Calculated properties

With WC, we obtain for Al1 In1 S3 (space group R3c, rhombohedral) a conduction-band effective mass of 0.13 m₀.

With optB86b-vdW, we obtain for the Mn_Ti defect in Ti (space group Fm-3m, cubic) (1 in 27) a DOS within ~0.4 eV of EF of 1.638 states/eV per atom, a degree of spin polarisation around EF of -0.70 %, a total spin magnetic moment of the cell of 2.406 Bohr magnetons and a maximum local spin moment of 2.663 Bohr magnetons.

With r2SCAN, we obtain for B3 N1 P2 (space group Imm2, orthorhombic) a lattice parameter a of 3.009 Å, a unit-cell parameter b of 9.035 Å and a lattice parameter c of 4.244 Å.

Calculations on the (010) surface of Nb2As3P (space group Cm) (6.7 Å film) with r2SCAN yield a surface formation energy of 1.68 J m-2.

Calculations on a (110)-oriented surface of S4 Sn1 Ti1 (space group Imma, orthorhombic) (10.2 Å film) with PBEsol yield a calculated band gap of 0.72 eV.

Calculations on SbPO4 (space group P21/m) with PBEsol yield a heat of formation of -1.91 eV per atom.

Calculations on the Sb_Te defect (site 2 of 2) in ordered MgS0.75Te0.25 (space group Pm, monoclinic) (1 in 4) with r2SCAN yield a lattice parameter a of 9.824 Å, a unit-cell parameter b of 4.072 Å, a lattice parameter c of 10.04 Å, a ⟨d⟩ from the doped site to its 4 NNs of 2.790 Å and a ΔV/V (per-atom volumes) of -0.050 %.

With r2SCAN, we obtain for a (110)-oriented surface of ordered Mg0.5Cd0.5O (space group P4/mmm, tetragonal) (11.5 Å film) a calculated band gap of 0.89 eV.

Calculations on ordered GaAs0.75P0.25 (space group P-43m, cubic) with MACE-MPA-0 (machine-learned potential) yield a K0 of 71 GPa.

Calculations on a sheet of Bi4Sb2STe8 (space group C2/m) (2 layers) with r2SCAN+rVV10 yield an avg. NN distance rNN of 3.022 Å, a thickness d from the bottommost to the topmost atom of 17.88 Å and an average interlayer distance d of 10.41 Å.

With PBEsol, we obtain for L12 FeNi3 an atomic volume of 10.6 A^3/atom. In the lab, FeNi3 (Pm-3m) shows a volume of 11.14 Å³/atom (diffraction).

With PBEsol, we obtain for a (100)-oriented surface of Al4 Cu1 Rh1 (space group I422, tetragonal) (12.1 Å film) a WF of 4.28 eV.